DFT results

Mn2Fe3Sb(PO4)6 (R3) | r2SCAN+U | shear modulus G: 58.3 GPa | Young's modulus: 153 GPa | Poisson's ratio σ: 0.32 | crystallographic density Dx: 3.58 g/cm³ | bulk modulus of elasticity: 137 GPa | universal anisotropy index A^U: 0.10
La3Ru2Ga3 (C2/m) | r²SCAN | shear modulus G: 30.9 GPa | Young's modulus: 80.7 GPa | Poisson's ratio σ: 0.31 | crystallographic density Dx: 7.33 g/cm³ | bulk modulus of elasticity: 68.5 GPa | universal anisotropy index A^U: 1.5
La4PtSeS2 (P2/m) | r2SCAN+rVV10 | shear modulus G: 33.8 GPa | Young's modulus: 88.5 GPa | Poisson's ratio σ: 0.31 | crystallographic density Dx: 6.95 g/cm³ | bulk modulus of elasticity: 76.5 GPa | universal anisotropy index A^U: 0.67
Hf (Cmcm) | r²SCAN | shear modulus G: 56.5 GPa | Young's modulus: 144 GPa | Poisson's ratio σ: 0.28 | crystallographic density Dx: 13.4 g/cm³ | bulk modulus of elasticity: 108 GPa | universal anisotropy index A^U: 0.56; vs observed: Hf (P63/mmc): shear modulus = 55.8 GPa (polycrystal, 293 K), Young's modulus = 141 GPa (97.0 wt% Hf, 2.8 wt% Zr), bulk modulus = 109 GPa; Hf (hcp, P63/mmc): Poisson's ratio = 0.26 (298 K), density = 13.31 g/cm³
NbWFe4 (F-43m) | r²SCAN | shear modulus G: 113 GPa | Young's modulus: 287 GPa | Poisson's ratio σ: 0.27 | crystallographic density Dx: 10.5 g/cm³ | bulk modulus of elasticity: 204 GPa | universal anisotropy index A^U: 0.03
TiBi4 (P4/mcc) | r2SCAN+rVV10 | shear modulus G: 18.6 GPa | Young's modulus: 47.7 GPa | Poisson's ratio σ: 0.28 | crystallographic density Dx: 10.1 g/cm³ | bulk modulus of elasticity: 32.5 GPa | universal anisotropy index A^U: 1.0
La6YAl (P4/mmm) | r²SCAN | shear modulus G: 18.2 GPa | Young's modulus: 45.8 GPa | Poisson's ratio σ: 0.26 | crystallographic density Dx: 5.85 g/cm³ | bulk modulus of elasticity: 31.7 GPa | universal anisotropy index A^U: 0.56
VNi2P3 (Pmc21) | r²SCAN | shear modulus G: 93.5 GPa | Young's modulus: 238 GPa | Poisson's ratio σ: 0.27 | crystallographic density Dx: 5.94 g/cm³ | bulk modulus of elasticity: 175 GPa | universal anisotropy index A^U: 0.15